{"compound": "SnSSe", "space_group": "Cm", "experimental value": "SnSSe (alloy, P-3m1): band gap 1.59 eV (nanostructure, diffuse reflectance)", "method": "vdW-DF-C09", "remark": "doubtful: the k-points may have missed a band edge, or a crossing of bands", "calculated Eg [eV]": 0.65}
{"compound": "SnSi2", "space_group": "I4/mmm", "method": "GFN1-xTB (tight binding)", "average volume per atom [Å^3/atom]": 16.7}
{"compound": "HfPtGe", "space_group": "F-43m", "system": "in the TiPtGe lattice", "method": "GW (G0W0@PBE)", "calculated Eg [eV]": 1.71}
{"compound": "Zr3SiO8", "space_group": "Amm2", "method": "DFT-PBE", "formation enthalpy [eV/atom]": -3.02}
{"compound": "Ti3GeO8", "space_group": "Cm", "system": "ε_biax = +3% in the (100) plane, all other strains zero", "method": "GFN1-xTB (tight binding)", "remark": "doubtful: it relaxed to a cell whose proportions differ from the given one's by over 8%", "me* [m_e]": 2.01}
{"compound": "zinc-blende ZnS", "space_group": "F-43m", "system": "(001) biaxial strain, ε = -3.6%", "method": "DFT-PBEsol", "lowest ω_opt(Γ) (< 0 if imaginary) [cm-1]": 287.6}
{"compound": "HfSnO4", "space_group": "I41/a", "system": "4 GPa", "method": "DFT-PBEsol", "hole effective mass (harmonic mean over directions) [m_e]": 1.940}
{"compound": "CuAlI4", "system": "2D sheet, both in-plane lattice constants changed by +1%", "method": "HSE03", "CBM depth below vacuum [eV]": 4.21}
{"compound": "InAlAsSb", "space_group": "Pmm2", "method": "DFT-PBEsol", "remark": "doubtful: the gap is so narrow that the bands may be crossed or inverted", "calculated Eg^dir [eV]": 0.035}
{"compound": "Li2Cr3SeO8", "space_group": "R-3m", "method": "DFT-PBEsol", "average volume per atom [Å^3/atom]": 10.2}
{"compound": "RuIrNi", "space_group": "P3m1", "method": "PET-OMat-S (machine-learned potential)", "average volume per atom [Å^3/atom]": 13.2}
{"compound": "Hf3TiCN3", "space_group": "P4mm", "system": "(110) biaxial strain, ε = +1%", "method": "DFT-PBE", "average volume per atom [Å^3/atom]": 11.6}
{"compound": "TaWCrC", "space_group": "P-3m1", "system": "P-3m1 atomic arrangement with 0% mixed pairs", "method": "rSCAN", "density of states within about 0.4 eV of the Fermi energy [states/eV per atom]": 0.718}
{"compound": "ordered Zr0.5Ti0.5SnTe4", "space_group": "P2/m", "system": "(100) biaxial strain, ε = +1.6%", "method": "PBE+D3(BJ)", "density of states within about 0.4 eV of the Fermi energy [states/eV per atom]": 0.556, "ΔE vs. the undeformed cell [meV/atom]": 2.378, "average of the two in-plane principal stresses (tension taken as positive) [GPa]": 0.880}
{"compound": "LiMnO2 (lithium manganese(III) oxide)", "space_group": "P-1", "system": "(001) biaxial strain, ε = -4.5%", "method": "LDA+U", "magnetic moment [Bohr magnetons per atom]": 0.00}
{"compound": "ordered TiTa0.5Nb0.5O4", "space_group": "Pnc2", "method": "MACE-MPA-0 (machine-learned potential)", "lowest ω_opt(Γ) (< 0 if imaginary) [cm-1]": 35.19}
{"compound": "SnGeSi6", "space_group": "Pm", "system": "-0.75% uniaxial strain along [010]", "method": "DFT-PBEsol", "longest Ge bond length in the first coordination shell [Å]": 2.564, "average transverse strain [%]": 0.165}
{"compound": "Al4P3As", "space_group": "Pm", "method": "PET-OMat-S (machine-learned potential)", "formation enthalpy [eV/atom]": -0.59}
{"compound": "LaYAl2O6", "space_group": "Imm2", "system": "(001) biaxial strain, ε = +1%", "method": "HSE06@PBE", "calculated Eg^dir [eV]": 6.159}
{"compound": "In2CuSn", "space_group": "C2/m", "system": "at 1.5 GPa", "method": "DFT-PBEsol", "average volume per atom [Å^3/atom]": 21.3}
{"compound": "PdPtCo2O4", "space_group": "C2/m", "method": "DFT (LDA)", "formation enthalpy [eV/atom]": -1.17}
{"compound": "Hf2Zr3C5", "space_group": "R-3m", "system": "+1% biaxial strain in the (10-10) plane", "method": "PET-OMat-S (machine-learned potential)", "ΔE vs. the undeformed cell [meV/atom]": 3.875, "average of the two in-plane principal stresses (tension taken as positive) [GPa]": 4.725}
{"compound": "CsCl-type nickel monoaluminide", "system": "-2.4% strain along [001], no Poisson relaxation", "method": "DFT-PBE", "lowest ω_opt(Γ) (< 0 if imaginary) [cm-1]": 302.7}
{"compound": "Nb2CuAl", "space_group": "Pmmm", "method": "PET-MAD-S 1.6 (machine-learned potential)", "formation enthalpy [eV/atom]": -0.12}